Simulation summary

* orthorhombic BaSnRuO5 (No. 55): r2SCAN crystal density 6.14 g/cm3, energy above the convex hull of competing phases 147 meV per atom, cohesive energy (E_coh) 5.06 eV per atom
* orthorhombic CsNdHgPo3 (No. 63), (021) surface plane: r2SCAN+rVV10 (remark: may be polar) E_surf 0.39 J/m2
* tetragonal ZrTcO4 (No. 119): r2SCAN (remark: not an altermagnet) degree of spin polarisation of a current flowing in the best direction 0.00 %, maximum altermagnetic splitting ΔE_max 0.00 eV, mean altermagnetic band splitting 0.000 eV
* Ba4Mo2ReO12 (R-3m): r2SCAN+U shear modulus G 62 GPa, modulus of elasticity in tension 158 GPa
* orthorhombic LuCoIn2 (No. 63): r2SCAN shear modulus G 35 GPa, modulus of elasticity in tension 93 GPa
* orthorhombic InSn3Sb (No. 74), (100) surface plane: r2SCAN+rVV10 WF 4.33 eV
* hexagonal lithium chloride (No. 194): r2SCAN volume 16.7 Å3/atom [expt.: LiCl (Fm-3m): volume 17.00 Å³/atom (diffraction)]
* orthorhombic Co2Ni4N (No. 65), double counting: fixed, bands: r2scan, kelvin: 600: r2SCAN+DMFT at 600 K with no U on the anions and a fixed double counting magnetic-ion character at the poorer band edge in DMFT, set to 0 if gapless or if a wide band determines the gap 0.00 %
* Heusler Co2TiSn, (110) surface plane: r2SCAN WF 4.49 eV
* triclinic ReSi18N30H11 (No. 1), start: r²SCAN: G0W0@r2SCAN minimum direct gap from r²SCAN-based G₀W₀ 2.67 eV
* monoclinic SbTeS (No. 12): optB86b-vdW crystal density 5.35 g/cm3, DOS at EF 0.232 per eV per atom
* monoclinic Y2Pt2Te5 (No. 12): r2SCAN+rVV10 formation enthalpy -0.97 eV per atom
* orthorhombic Ga3SbAs2 (No. 23): r2SCAN+rVV10 net magnetization 0.00 μ_B/atom
* hexagonal V7CrGa4N4 (No. 186): r2SCAN formation enthalpy -0.81 eV per atom
* monoclinic GeIrF8 (No. 15): r2SCAN formation enthalpy -2.05 eV per atom
* monoclinic La2CuFeO6 (No. 14), double counting: fixed, kelvin: 600: PBEsol+DMFT at 600 K with a fixed double counting magnetic-ion character at the poorer band edge in DMFT, set to 0 if gapless or if a wide band determines the gap 0.00 %
* Heusler Rh2MnSi: r2SCAN crystal density 9.12 g/cm3, energy above the convex hull of competing phases -16 meV per atom, cohesive energy (E_coh) 5.44 eV per atom, DOS at EF 0.27 per eV per atom
* LiF (Fm-3m): r2SCAN0 computed band gap 13.31 eV [expt.: band gap 14.2 eV (bulk)]
* hexagonal MoRe2Os5C2 (No. 187), compare: mixture: LDA against the same mixture relaxed again LDA energy relative to the mixture of competing phases 52 meV per atom
* tetragonal Zr4TaWTc4C5 (No. 99): r2SCAN net magnetization 0.00 μ_B/atom
* double hexagonal close-packed iron(I) hydride, double counting: fixed, bands: r2scan, kelvin: 600: r2SCAN+DMFT at 600 K with a fixed double counting, paramagnetic paramagnetic DMFT band gap 0.0 eV, largest long-lived local moment along one axis in paramagnetic DMFT 1.30 Bohr magnetons, maximum DMFT instantaneous local moment √⟨m_z²⟩ 2.13 Bohr magnetons
* tetragonal LaNbO (No. 129): r2SCAN crystal density 7.57 g/cm3, energy above the convex hull of competing phases 155 meV per atom, cohesive energy (E_coh) 6.29 eV per atom, DOS at EF 0.52 per eV per atom
* rhombohedral SrCaSi2F12 (No. 166): G0W0@r2SCAN, before the exciton one-shot GW bandgap before subtracting the exciton binding energy 12.92 eV
* trigonal MgIBr (No. 156): r2SCAN+rVV10 volume 30.4 Å3/atom
* triclinic strontium dioxide (No. 1), (-112) surface plane: r2SCAN E_surf 0.44 J/m2
* orthorhombic Fe6GaB2 (No. 71): r2SCAN net magnetization 1.60 μ_B/atom
* monoclinic TaOI2Br (No. 12), (20-3) surface plane: r2SCAN+rVV10 E_surf 0.15 J/m2
* Mn2O3 (R-3): r2SCAN+U net magnetization 0.00 μ_B/atom
* cubic Cu6ZnO8 (No. 225): r2SCAN crystal density 5.22 g/cm3, energy above the convex hull of competing phases 46 meV per atom, cohesive energy (E_coh) 3.97 eV per atom, DOS at EF 0.20 per eV per atom
* Sc3Fe2CoGe3 (Pnma): r2SCAN volume 16.1 Å3/atom
* tetragonal Li4Fe4CoAs5 (No. 85): r2SCAN bulk modulus B0 44 GPa
* monoclinic GeSb2Se5 (No. 14), no spin: r2SCAN+rVV10 formation enthalpy -0.27 eV per atom